DFT results

GGA-PBEsol run on ordered Cd₀.₂₅Zn₀.₇₅S in No. 38, (001) plane strained biaxially by +0.8% finished: calculated band gap = 1.6 eV [observed: Cd0.25Zn0.75S (alloy, P63mc): band gap = 3.2 eV (film, optical absorption)]
HSE06+D3(BJ) run on Ti₂SnSSe₅ in No. 156 finished: calculated band gap = 0.2 eV
AM05 run on Al₂In₂N₂PAs in No. 1 finished: calculated band gap = 0.7 eV
LDA (VWN) run on CaClI in No. 12 finished: calculated band gap = 4.0 eV
LDA run on ZrSi (zirconium monosilicide) in No. 225 finished: calculated band gap = 0.0 eV [observed: ZrSi (B27, Pnma): band gap = 0 eV (metallic, no gap)]
optB88-vdW run on RbAlSi in P-6m2 finished: calculated band gap = 0.4 eV
HSE run on PbSi₂ in No. 10 finished: calculated band gap = 0.0 eV
GW (G0W0 from r²SCAN) run on Ag₂SrCdCl₆ in No. 146 finished: calculated band gap = 4.4 eV
SCAN run on La2LuSnN in P4/mmm finished: calculated band gap = 0.0 eV
r²SCAN+D3(BJ)-ATM run on ordered CuIn₀.₅Ga₀.₅S₂ in No. 82, strained +1.8% in shear between [001] and [110] finished: calculated band gap = 0.8 eV
SCAN+rVV10 run on VPd3 in Pm-3m, +1.6% biaxial strain in the (111) plane (remark: not the ground state) finished: calculated band gap = 0.0 eV
r²SCAN run on BiSbS₂O₆F₂ in No. 6 finished: calculated band gap = 3.9 eV
r²SCAN run on MgWSe4 in P2/c finished: calculated band gap = 0.0 eV
HISS run on Lu₂Ge₂O₇ (lutetium pyrogermanate) in No. 12 finished: calculated band gap = 6.8 eV
HISS run on ordered Hg₀.₇₅Zn₀.₂₅S₀.₂₅Te₀.₇₅ in No. 38 finished: calculated band gap = 0.4 eV
r²SCAN run on HfScB₄ in No. 191, 1/1 SL finished: calculated band gap = 0.0 eV
HSE run on VTaP₂ in No. 44, constrained to the VMoP₂ lattice finished: calculated band gap = 0.0 eV
DD-RSH-CAM run on CuTaO₃ in No. 167 finished: calculated band gap = 3.2 eV [observed: band gap = 2.23 eV (powder, diffuse reflectance)]
HSE run on ordered Mg₀.₅Cd₀.₅GeAs₂ in No. 82, +1% axial strain in the [100] direction finished: calculated band gap = 1.0 eV
LDA run on zinc-blende gallium nitride, (110) plane strained biaxially by +1.2% finished: calculated band gap = 1.9 eV [observed: unstrained GaN (zincblende, F-43m): band gap = 3.3 eV (0 K, direct)]
PBEsol+DMFT run on FeMn₃Al₄ in No. 123 finished: calculated band gap = 0.0 eV
DD-r²SCANH run on ordered Sc₀.₅Ga₀.₅N in No. 12, constrained to the ScInN₂ lattice finished: calculated band gap = 1.8 eV
HSE run on InAl6P7 in Imm2 finished: calculated band gap = 2.0 eV
evGW0@r²SCAN run on PbSbO₂I in No. 107 finished: calculated band gap = 2.3 eV [observed: PbSbO2I (alloy, I4/mmm): band gap = 2.48 eV (UV/Vis diffuse reflectance)]
HSE run on CuBS₂ in No. 122 finished: calculated band gap = 2.8 eV [observed: band gap = 3.61 eV (powder, UV-Vis diffuse reflectance)]
HSE run on ordered IrAsTe₀.₅Se₀.₅ in No. 4 finished: calculated band gap = 1.7 eV
rMGGAC run on HfPb₂SiO₈ in No. 119, constrained to the HfSn₂SiO₈ lattice finished: calculated band gap = 2.7 eV
HSE run on ordered Cs₀.₅K₀.₅AgO₂ in No. 5, (001) plane strained biaxially by -3% finished: calculated band gap = 2.8 eV
LAK run on Nb₆GePt in No. 200 finished: calculated band gap = 0.0 eV
v2-sregTM run on BaB₂PbO₆ in No. 148, (101̄0) plane strained biaxially by +2% finished: calculated band gap = 2.1 eV
TASK run on NaAuCdS2 in P3m1 finished: calculated band gap = 0.0 eV
HSE12s run on Ta₃Sn in No. 223, ε_biax = -3.6% in the (001) plane, all other strains zero finished: calculated band gap = 0.0 eV [observed: unstrained Ta3Sn (A15, Pm-3n): band gap = 0 eV (a metal, no gap)]